Calculated properties

## CoPt2Cu2 (space group R3m), +3% uniaxial strain along [11-20], other dimensions held
DFT (PBEsol) results
electronic density of states near the Fermi level (within about 0.2 eV): 0.820 states/eV per atom
spin polarization near the Fermi level: -54.20 %
maximum atom-resolved spin moment: 1.823 Bohr magnetons
ΔE vs. the undeformed cell: 12.80 meV/atom
σ (uniaxial, tension positive): 9.890 GPa

## ReSSe (space group P63mc), at 1 GPa
DFT-LDA results
electronic density of states near the Fermi level (within about 0.2 eV): 0.733 states/eV per atom

## B1 ZrN, +1.5% biaxial strain in the (110) plane
DFT-LDA results
electronic density of states near the Fermi level (within about 0.2 eV): 0.333 states/eV per atom
average v_F: 10.01 10⁵ m/s

## Pd3AgCuIn (space group P3m1), on the lattice of Ni3AgCuIn
DFT (PBEsol) results
electronic density of states near the Fermi level (within about 0.2 eV): 0.320 states/eV per atom

## IrCo2Ni (space group P3m1)
DFT (PBE) results
electronic density of states near the Fermi level (within about 0.2 eV): 1.305 states/eV per atom
spin polarization near the Fermi level: -24.73 %
maximum atom-resolved spin moment: 1.742 Bohr magnetons

## TaRu2Al (space group P4/mmm)
DFT-LDA results
electronic density of states near the Fermi level (within about 0.2 eV): 0.230 states/eV per atom
average v_F: 5.088 10⁵ m/s

## SnTe (space group P63/mmc)
rev-vdW-DF2 results
electronic density of states near the Fermi level (within about 0.2 eV): 0.156 states/eV per atom
average v_F: 5.981 10⁵ m/s
ΔE (vs. Cmcm phase): 22.34 meV/atom

## V2GaN (space group P63/mmc), +2% uniaxial strain along [0001], other dimensions held
DFT (PBEsol) results
electronic density of states near the Fermi level (within about 0.2 eV): 0.806 states/eV per atom
ΔE vs. the undeformed cell: 4.562 meV/atom
σ (uniaxial, tension positive): 6.019 GPa

## HfTe2 (space group P-3m1)
LDA+SOC results
electronic density of states near the Fermi level (within about 0.2 eV): 0.328 states/eV per atom
average v_F: 5.081 10⁵ m/s

## SrFe2PbO6 (space group P4/mmm)
DFT (r2SCAN) results
electronic density of states near the Fermi level (within about 0.2 eV): 0.177 states/eV per atom
spin polarization near the Fermi level: -9.45 %
maximum atom-resolved spin moment: 3.148 Bohr magnetons

## ordered Hf0.6Ti0.4N (space group R-3m), +2% uniaxial strain along [0001], other dimensions held
DFT (PBEsol) results
electronic density of states near the Fermi level (within about 0.2 eV): 0.395 states/eV per atom
ΔE vs. the undeformed cell: 5.966 meV/atom
σ (uniaxial, tension positive): 9.137 GPa

## ScCo3B2 (space group P6/mmm)
LAK results
electronic density of states near the Fermi level (within about 0.2 eV): 0.542 states/eV per atom

## HgZnGaAs2 (space group P2/m)
DFT (PBEsol) results
electronic density of states near the Fermi level (within about 0.2 eV): 0.361 states/eV per atom

## HfMoN2 (space group P-6m2)
DFT (PBEsol) results
electronic density of states near the Fermi level (within about 0.2 eV): 0.285 states/eV per atom
average v_F: 2.370 10⁵ m/s

## FeO (space group Fm-3m)
DFT (r2SCAN) results
electronic density of states near the Fermi level (within about 0.2 eV): 0.602 states/eV per atom
average v_F: 3.254 10⁵ m/s
spin polarization near the Fermi level: -99.92 %
maximum atom-resolved spin moment: 3.678 Bohr magnetons
experiment: ordered moment = 4.03 μB (for Fe, for the composition Fe₀.₉₉O, at 8 K, by neutron diffraction, on a powder)

## Cs2LiAsBr6 (space group P4/mmm)
WC results
remark: doubtful
electronic density of states near the Fermi level (within about 0.2 eV): 0.137 states/eV per atom